DFT results

formula, space group, theory, calculated band gap E_g [eV], experimental value
HfMo3N4, P4/mmm, DFT (PBE), 0.0, -
MgY2Te4, P-6m2, GW (G₀W₀@PBEsol), 2.0, -
defect chalcopyrite HgIn2Te4, "I-4, tetragonal", DFT (LDA), 0.4, "band gap = 0.86 eV (defect chalcopyrite, 298 K, structure assignment uncertain)"
NbO2 (niobium(IV) oxide), "I41/a, tetragonal", HSE06@PBE, 1.1, "NbO2 (distorted rutile, body-centred tetragonal, I41/a): band gap = 0.85 eV (film, optical absorption)"